Simulation summary

DFT-PBEsol predicts that BaSnN₂C₂S₂Cl₂ (space group #6) (+1.6% biaxial strain in the (001) plane, other dimensions held) has a mean distance to the nearest neighbour of 1.905 Å, a shortest distance from Sn to its first shell of neighbours of 2.604 Å and a longest distance from Sn to its first shell of neighbours of 2.978 Å. GFN1-xTB (tight binding) gives CoNi3Si8 (space group Pm-3m) a volume of 14.5 Å³/atom. DFT-PBE predicts that ordered Si₀.₅Ge₀.₅ (space group #187) (+1.6% uniaxial strain along [11-20], other dimensions held) (remark: without LO-TO splitting) has a highest zone-center phonon of 460 cm-1. In the lab, Si0.5Ge0.5 (diamond-type random alloy, Fd-3m) shows a highest zone-centre phonon of 490 cm⁻¹ (film, 300 K, Raman scattering). DFT-PBEsol predicts that Ag₂HgI₄ (space group #82) (-1.2% biaxial strain in the (001) plane) has a volume of 35.6 Å³/atom. When unstrained Ag2HgI4 (I-4) is measured, the volume is 36.01 Å³/atom (diffraction). PET-OMat-S (machine-learned potential) predicts that Ti4Pt3NiSi8 (space group Pm) has a shear modulus (Hill average) of 46.21 GPa and a Young's modulus (Hill average) of 124.3 GPa. DFT-PBE gives RuFe₂Pt (space group #123) (remark: not the ground state; doubtful: it relaxed to a cell whose proportions differ from the given one's by over 8%) a magnetic moment of 1.84 μB/atom. MACE-MPA-0 (machine-learned potential) predicts that C14 TiMn₂ has a volume of 12.7 Å³/atom. As measured, TiMn2 (P63/mmc) has a volume of 13.38 Å³/atom (diffraction). r2SCAN+rVV10 predicts that InTe (space group #187) has a lowest optical phonon at the zone centre (negative if imaginary) of 16.85 cm⁻¹.